Calculated properties

With DD-RSH-CAM, we obtain for Zn3Sb2O6 (P2_1/c) a computed E_g of 5.2 eV.
Calculations on the (101) surface of Ga2Te5 (I4/m) (15.4 Å film) with HSE yield a computed E_g of 1.5 eV. Measurements on Ga2Te5 (I4/m) find a smallest direct gap of 1.36 eV (film, optical absorption corrected for scattering).
With HSEsol, we obtain for Ag5F4Br (100) (I4/m) (7.8 Å film) (remark: doubtful: the cells may differ in a second way, such as a distortion that only some of them made, so their differences needn't come from the stated change) a computed E_g of 2.1 eV.
With GGA-PBEsol, we obtain for Hf2RuRh (P4/mmm) a computed E_g of 0.0 eV.
Calculations on PtCoGe (11-20) (P3m1) (6.1 Å film) with HSE yield a computed E_g of 0.0 eV.
With HSE12, we obtain for InSn (11-20) (P-6m2) (4.9 Å film) a computed E_g of 0.0 eV. When bulk InSn (phase not stated) is measured, the band gap is 0 eV (a metal, no gap).
With MS1, we obtain for K2CdCl2Br2 (I4/mmm) a computed E_g of 3.3 eV.
With HSE, we obtain for Ba2SnBi2 (P4/mbm) a computed E_g of 0.0 eV.
With GGA-PBEsol, we obtain for Rb2PdSe2 (100) (Immm) (3.8 Å film) a computed E_g of 0.0 eV.
Calculations on the (11-20) surface of InB3N4 (P3m1) (4.1 Å film) with HSE12s yield a computed E_g of 1.5 eV.
With optB88-vdW, we obtain for TlFeSe2 (100) (C2/m) (10.3 Å film) (remark: not the ground state; doubtful) a computed E_g of 0.0 eV. Measurements on bulk TlFeSe2 (C2/m) find a band gap of 0.68 eV (electrical conductivity vs temperature).
With HSE, we obtain for Ti4Pd (I4/mmm) a computed E_g of 0.0 eV.